{"formula": "orthorhombic GaNi4Pr", "sg": "Cmmm", "xc": "DFT (r2SCAN)", "remark": "4f levels left out", "computed band gap [eV]": 0.00}
{"formula": "tetragonal Bi2CuSc4", "sg": "P-4m2", "xc": "r2SCAN+rVV10", "computed band gap [eV]": 0.00}
{"formula": "monoclinic CN2Y6", "sg": "C2/m", "xc": "r2SCAN+rVV10", "computed band gap [eV]": 0.00}
{"formula": "tetragonal RuTa3", "sg": "P4/mmm", "xc": "DFT (r2SCAN)", "computed band gap [eV]": 0.00}
{"formula": "β-tellurium(VI) oxide", "xc": "DD-RSH-CAM with spin-orbit coupling", "computed band gap [eV]": 4.16, "experimental value": "band gap 3.1 eV (reanalysis of a published diffuse reflectance spectrum)"}
{"formula": "Be2SiC2", "sg": "P42/nmc", "xc": "hybrid DFT (HSE06)", "computed band gap [eV]": 1.68}
{"formula": "orthorhombic AsBeK", "sg": "Pnma", "xc": "hybrid DFT (HSE06)", "computed band gap [eV]": 2.29}
{"formula": "cubic ordered MgTe0.125S0.875", "sg": "F-43m", "xc": "DD-r2SCANH with spin-orbit coupling", "computed band gap [eV]": 4.04}
{"formula": "rhombohedral calcium hafnium oxide (CaHfO3)", "sg": "R-3", "xc": "DD-RSH-CAM with spin-orbit coupling", "computed band gap [eV]": 8.11}
{"formula": "trigonal C5Ta6", "sg": "P3112", "xc": "DFT (r2SCAN)", "computed band gap [eV]": 0.00}
{"formula": "tetragonal Ge8K2Rb2Si", "sg": "I4mm", "xc": "r2SCANh", "computed band gap [eV]": 1.77}
{"formula": "trigonal BBaCuS7Si2", "sg": "P31", "xc": "hybrid DFT (HSE06)", "computed band gap [eV]": 2.05}